monoclinic La₂Mo₃O₁₂ (C2/c)
functional: r2SCAN meta-GGA
average volume per atom: 15.2 A^3/atom
measured: volume 15.21 Å³/atom (diffraction)

triclinic CoCd₁₅Sn₁₆As₂₄P₈ (P1)
functional: r2SCAN+rVV10
shear modulus G: 27 GPa
Young's modulus (Y): 71 GPa

tetragonal LiZn₂AlSe₄ (I4̄2m)
functional: r2SCAN meta-GGA
ionisation energy of a hydrogen-like donor: 40.9 meV
donor Bohr radius: 21.3 angstrom
static relative permittivity εr screening a point charge: 8.3

rhombohedral Fe₃Al₁₃ (R3c)
functional: r2SCAN meta-GGA
shear modulus G: 73 GPa
Young's modulus (Y): 185 GPa

monoclinic Mg₁₇AuAl₁₁ (Cm)
functional: RPBE
energy of nitrogen adsorption with the revised Perdew–Burke–Ernzerhof (RPBE) functional: -0.56 eV

Sr2Ni9Ge (Cmmm), (101) surface
functional: r2SCAN meta-GGA
specific surface energy: 1.49 J/m2

tetragonal Fe₂NiB (I4̄)
functional: r2SCAN meta-GGA
incompressibility: 217 GPa

CsCl-type MgPd (Pm3̄m)
functional: r2SCAN meta-GGA
average volume per atom: 15.7 A^3/atom
measured: volume 15.19 Å³/atom (diffraction)

orthorhombic Cu₂GeSe₂S (Imm2), (101)-oriented surface
functional: r2SCAN meta-GGA
non-dissociative CO₂ adsorption energy with the r2SCAN functional: -0.12 eV

orthorhombic BaSrAuN (Cmcm)
functional: HSE06 hybrid DFT
computed energy gap: 0.13 eV

monoclinic BiGa₇Nb₈O₃₂ (Cm), (021)-oriented surface
functional: r2SCAN meta-GGA
specific surface energy: 0.83 J/m2

orthorhombic TaNb₃Ni₂ (Fmm2)
functional: r2SCAN meta-GGA
ρ: 10.27 g/cc
decomposition energy (negative if stable): 1 meV atom⁻¹
E_coh per atom: 6.28 eV atom⁻¹
electronic DOS g(EF): 1.11 per eV per atom

InTa2S4 (Imm2)
functional: r2SCAN+rVV10
average volume per atom: 21.7 A^3/atom

rhombohedral GaCrTe₃ (R3̄), (0001)-oriented surface
functional: r2SCAN+rVV10
specific surface energy: 0.16 J/m2

WBe3 (R-3m)
functional: r2SCAN meta-GGA
average volume per atom: 9.6 A^3/atom

hexagonal KAs₄O₆(N₃) (P6/mmm)
functional: r2SCAN+rVV10
formation energy from the elements: -1.02 eV atom⁻¹

tetragonal GeS₂ (I4̄2d)
functional: r2SCAN+rVV10
average volume per atom: 23.3 A^3/atom
measured: volume 22.88 Å³/atom (diffraction)

tetragonal CoPt₈ (I4/mmm), (211)-oriented surface
functional: r2SCAN meta-GGA
specific surface energy: 2.02 J/m2

monoclinic NaZn₂O(BO₃) (P2₁/c)
functional: r2SCAN meta-GGA
formation energy from the elements: -1.99 eV atom⁻¹

BaMg2Sb2 (P-3m1), (10-12) surface
functional: r2SCAN meta-GGA
specific surface energy: 0.57 J/m2

tetragonal Hf₂SiAs₃ (P4̄m2)
functional: r2SCAN meta-GGA
surface energy for the energetically favored orientation and termination: 0.76 J/m2
work function of the most stable termination of the lowest-energy surface: 4.88 eV

monoclinic YMnW₂O₈ (Pc)
functional: r2SCAN+U
incompressibility: 127 GPa

clinopyroxene ZnSiO₃
functional: r2SCAN meta-GGA
hole polaron level depth (ε_pol − E_VBM): 1.96 eV
self-trapping energy for holes: 0.601 eV

ZnInAsSe (R3m), interstitial Pt
functional: the study of a defect (r2SCAN+rVV10, against HSE06's band edges)
formation energy of the defect with the Fermi level at mid-gap, under growth conditions that favour it: 2.58 eV
formation energy of the interstitial with the Fermi level at midgap, referenced to the pure element: 1.52 eV